Simulation summary

YRhTe in F-43m
functional: PET-OMAD-S (machine-learned potential)
longitudinal speed of sound in a polycrystal: 4.623 km/s
transverse speed of sound in a polycrystal: 2.417 km/s
elastic Debye temperature: 285.9 K

BaPtP2 in P2/m
functional: PBEsol
longitudinal speed of sound in a polycrystal: 4.231 km/s
transverse speed of sound in a polycrystal: 2.333 km/s
elastic Debye temperature: 273.5 K

CoGeSi in F-43m
functional: MACE-MPA-0 (machine-learned potential)
longitudinal speed of sound in a polycrystal: 5.954 km/s
transverse speed of sound in a polycrystal: 2.782 km/s
elastic Debye temperature: 386.7 K

LiTiPdGa in F-43m
functional: PET-OMAD-S (machine-learned potential)
longitudinal speed of sound in a polycrystal: 5.217 km/s
transverse speed of sound in a polycrystal: 2.708 km/s
elastic Debye temperature: 374.5 K

NaCdP in F-43m
functional: MACE-MPA-0 (machine-learned potential)
longitudinal speed of sound in a polycrystal: 4.547 km/s
transverse speed of sound in a polycrystal: 2.542 km/s
elastic Debye temperature: 300.9 K

In2GaAl3As4Sb2 in Cm
functional: PBEsol
longitudinal speed of sound in a polycrystal: 4.480 km/s
transverse speed of sound in a polycrystal: 2.468 km/s
elastic Debye temperature: 274.6 K

Ag2InGaBr4I4 in P1
functional: PBEsol
longitudinal speed of sound in a polycrystal: 1.550 km/s
transverse speed of sound in a polycrystal: 0.880 km/s
elastic Debye temperature: 87.61 K

Sr2CdC3N6 in C2/m
functional: PBEsol
longitudinal speed of sound in a polycrystal: 5.077 km/s
transverse speed of sound in a polycrystal: 2.135 km/s
elastic Debye temperature: 288.4 K

Zn3CdSSeTe2 in Cm
functional: PBEsol
longitudinal speed of sound in a polycrystal: 3.974 km/s
transverse speed of sound in a polycrystal: 2.049 km/s
elastic Debye temperature: 231.9 K

Na3AgAu2C6 in C2/m
functional: PBEsol
longitudinal speed of sound in a polycrystal: 3.999 km/s
transverse speed of sound in a polycrystal: 2.184 km/s
elastic Debye temperature: 276.9 K

Nb2Mo3Si in Cmmm
functional: PBEsol
longitudinal speed of sound in a polycrystal: 6.113 km/s
transverse speed of sound in a polycrystal: 2.956 km/s
elastic Debye temperature: 396.8 K

Zr2Co in I4/mmm
functional: PBEsol
longitudinal speed of sound in a polycrystal: 4.972 km/s
transverse speed of sound in a polycrystal: 2.399 km/s
elastic Debye temperature: 308.7 K
measured: Zr2Co (I4/mcm): Debye temperature = 260 K (polycrystal, calorimetric, T^3 term of low-temperature specific heat at 9 T); Zr2Co (tetragonal CuAl2-type, I4/mcm): transverse speed of sound = 1.736 km/s (300 K, ultrasonic sound velocity)

Ti4Ni4In2BiSb in I-4
functional: PBEsol
longitudinal speed of sound in a polycrystal: 5.262 km/s
transverse speed of sound in a polycrystal: 2.895 km/s
elastic Debye temperature: 372.6 K

Hf3ZrC in Pm-3m
functional: PET-OMAD-S (machine-learned potential)
longitudinal speed of sound in a polycrystal: 4.406 km/s
transverse speed of sound in a polycrystal: 2.420 km/s
elastic Debye temperature: 303.6 K

CuNiH3 in Pm-3m
functional: PET-OMat-S (machine-learned potential)
longitudinal speed of sound in a polycrystal: 5.579 km/s
transverse speed of sound in a polycrystal: 2.663 km/s
elastic Debye temperature: 475.2 K

V4SiTe8 in F-43m
functional: PET-OMat-S (machine-learned potential)
longitudinal speed of sound in a polycrystal: 3.313 km/s
transverse speed of sound in a polycrystal: 1.952 km/s
elastic Debye temperature: 218.7 K

Sr3BiBr3 in Pm-3m
functional: PET-OMAD-S+D3(BJ) (machine-learned potential)
longitudinal speed of sound in a polycrystal: 3.378 km/s
transverse speed of sound in a polycrystal: 1.941 km/s
elastic Debye temperature: 194.7 K

BaSrLaRuO6 in R3
functional: PBE0
remark: not the ground state
longitudinal speed of sound in a polycrystal: 5.587 km/s
transverse speed of sound in a polycrystal: 2.747 km/s
elastic Debye temperature: 371.4 K

Pd7Co in Fm-3m
functional: EAM (force field)
longitudinal speed of sound in a polycrystal: 4.887 km/s
transverse speed of sound in a polycrystal: 2.214 km/s
elastic Debye temperature: 305.9 K

HfV2AlIn3 in Fmm2
functional: HSE06
longitudinal speed of sound in a polycrystal: 4.805 km/s
transverse speed of sound in a polycrystal: 2.582 km/s
elastic Debye temperature: 326.4 K

ordered MgSb1.25As0.75 in P1
functional: PBEsol
longitudinal speed of sound in a polycrystal: 3.632 km/s
transverse speed of sound in a polycrystal: 1.771 km/s
elastic Debye temperature: 186.9 K

Mg2CoZn2Cu in C2/m
functional: PBEsol
longitudinal speed of sound in a polycrystal: 5.473 km/s
transverse speed of sound in a polycrystal: 3.044 km/s
elastic Debye temperature: 416.2 K

fluorite-type CoSi2 in Fm-3m
functional: r²SCAN
longitudinal speed of sound in a polycrystal: 7.867 km/s
transverse speed of sound in a polycrystal: 4.117 km/s
elastic Debye temperature: 590.8 K
measured: Debye temperature = 510 K

NbMnFeSn in F-43m
functional: LDA
longitudinal speed of sound in a polycrystal: 6.271 km/s
transverse speed of sound in a polycrystal: 3.381 km/s
elastic Debye temperature: 470.7 K

MgTiIr2 in Fm-3m
functional: PBEsol
longitudinal speed of sound in a polycrystal: 5.316 km/s
transverse speed of sound in a polycrystal: 2.979 km/s
elastic Debye temperature: 405.9 K

GaAl3As2PSb in Cm
functional: PET-OMat-S (machine-learned potential)
longitudinal speed of sound in a polycrystal: 5.383 km/s
transverse speed of sound in a polycrystal: 3.090 km/s
elastic Debye temperature: 352.2 K

Y2CuAl3 in Cm
functional: PBEsol
longitudinal speed of sound in a polycrystal: 5.847 km/s
transverse speed of sound in a polycrystal: 3.449 km/s
elastic Debye temperature: 420.5 K

CaMgScWO6 in Cm
functional: PBEsol
longitudinal speed of sound in a polycrystal: 7.074 km/s
transverse speed of sound in a polycrystal: 3.793 km/s
elastic Debye temperature: 559.3 K

YSc5C4 in C2/m
functional: PBEsol
longitudinal speed of sound in a polycrystal: 5.754 km/s
transverse speed of sound in a polycrystal: 3.254 km/s
elastic Debye temperature: 420.2 K

AuPd3In2 in Amm2
functional: PBEsol
longitudinal speed of sound in a polycrystal: 3.997 km/s
transverse speed of sound in a polycrystal: 1.673 km/s
elastic Debye temperature: 220.7 K

LiPtIn2 in Fm-3m
functional: PET-OMAD-S (machine-learned potential)
longitudinal speed of sound in a polycrystal: 3.553 km/s
transverse speed of sound in a polycrystal: 1.630 km/s
elastic Debye temperature: 211.6 K

TiV3CN3 in Pm-3m
functional: SevenNet-l3i5 (machine-learned potential)
longitudinal speed of sound in a polycrystal: 8.251 km/s
transverse speed of sound in a polycrystal: 3.869 km/s
elastic Debye temperature: 625.7 K